[PET-OMAD-S (machine-learned potential)] hexagonal Pd3Sn (P-6m2): volume = 16.6 Å³ per atom; vs lab value: Pd3Sn (Pm-3m): volume 15.71 Å³/atom (diffraction)